As measured, Sc2Si2O7 (C2/m) has a = 6.503, b = 8.498, c = 4.682 Å (structure refinement, on the paper's own axes). With HSE06, we obtain for thortveitite (Sc2Si2O7) in C2/m a cell parameter a of 6.504 Å, a unit-cell parameter b of 8.527 Å and a c-axis length of 4.692 Å.
With r²SCAN+D3(BJ), we obtain for Se replacing Te (site 5 of 5) in Hf$_3$STe$_5$ in P3m1, No. 156 (substitution level 1/20) a cell parameter a of 3.898 Å, a c-axis length of 19.90 Å, an average distance from the dopant site to its 3 nearest neighbors of 2.700 Å and a volume change per atom of -0.676 %.
Calculations on ZrTi$_2$Ni$_9$ in R$\bar{3}$m, No. 166 with r2SCAN yield a cell parameter a of 5.124 Å, a c-axis length of 18.80 Å, a theoretical density of 8.336 g/cm^3, a mean nearest-neighbour distance of 2.495 Å and a closest atom–atom distance of 2.440 Å.
Calculations on Mg replacing Li in ordered K$_{0.5}$Li$_{0.5}$CuBr$_2$ in I222, No. 23 (substitution level 1/4) with r2SCAN yield a cell parameter a of 6.842 Å, a unit-cell parameter b of 7.706 Å, a c-axis length of 8.446 Å, an average distance from the dopant site to its 4 nearest neighbors of 2.539 Å and a volume change per atom of -0.036 %.
Calculations on B1 GaN with HSE06 yield a cell parameter a of 4.209 Å.
With r2SCAN, we obtain for Ga replacing Hg (site 2 of 3) in Hg$_3$Zn$_3$S$_4$Se$_2$ in Cm, No. 8 (substitution level 1/9) a cell parameter a of 14.90 Å, a unit-cell parameter b of 4.011 Å, a c-axis length of 9.816 Å, an average distance from the dopant site to its 4 nearest neighbors of 2.383 Å and a volume change per atom of -0.481 %.
Calculations on Nb$_3$Ni$_2$ in I4/mmm, No. 139 with r2SCAN yield a cell parameter a of 3.204 Å and a c-axis length of 14.70 Å.
With r2SCAN, we obtain for Cd replacing Mg (next to 10 Al and 2 Mg) in Mg$_3$Al$_{13}$ in Amm2, No. 38 (substitution level 1/6) a cell parameter a of 8.158 Å, a unit-cell parameter b of 8.173 Å, a c-axis length of 8.158 Å, an average distance from the dopant site to its 12 nearest neighbors of 2.917 Å and a volume change per atom of 0.152 %.
With r2SCAN, we obtain for Co replacing Pt in Fe$_4$Pt in I4/m, No. 87 (substitution level 1/5) a cell parameter a of 6.544 Å, a c-axis length of 2.908 Å, an average distance from the dopant site to its 14 nearest neighbors of 2.678 Å and a volume change per atom of -1.462 %.
Calculations on Ta substituting for Mo in MoOCl3 in P21/c (1 in 8) with r²SCAN+rVV10 yield a cell parameter a of 5.665 Å, a unit-cell parameter b of 13.42 Å, a c-axis length of 6.020 Å, a mean distance between the dopant and the closest atom of 1.700 Å and a volume change per atom of 0.550 %.
Calculations on Te replacing As in CaCuAs in P6$_3$/mmc, No. 194 (substitution level 1/8) with r2SCAN yield a cell parameter a of 4.169 Å, a c-axis length of 8.119 Å, an average distance from the dopant site to its 3 nearest neighbors of 2.556 Å and a volume change per atom of 2.725 %.
Measurements on BaCa2MgSi2O8 (P-3) find a = 5.427, c = 6.795 Å (powder, X-ray and neutron Rietveld). Calculations on BaCa$_2$MgSi$_2$O$_8$ in P$\bar{3}$, No. 147 with r2SCAN yield a cell parameter a of 5.425 Å and a c-axis length of 6.800 Å.
With r2SCAN, we obtain for stannite-type Cu$_2$ZnSiSe$_4$ a cell parameter a of 5.522 Å and a c-axis length of 11.09 Å.
Calculations on Te substituting for P (site 6 of 6) in Ga4NP3 in Cm (1 in 12) with r2SCAN yield a cell parameter a of 12.32 Å, a unit-cell parameter b of 3.754 Å, a c-axis length of 12.82 Å, an average distance from the dopant site to its 4 nearest neighbors of 2.631 Å and a volume change per atom of 2.974 %.
Calculations on ordered In$_{0.6}$Al$_{0.4}$P$_{0.6}$Sb$_{0.4}$ in Cm, No. 8 with HSE06 yield a cell parameter a of 14.01 Å, a unit-cell parameter b of 4.230 Å, a c-axis length of 10.32 Å, a theoretical density of 4.574 g/cm^3, a mean nearest-neighbour distance of 2.508 Å and a β (conventional cell) of 119.2 deg.
Calculations on MnFe2Pt in I4/mmm with PBEsol (remark: not the ground state) yield a cell parameter a of 3.584 Å and a c-axis length of 7.947 Å.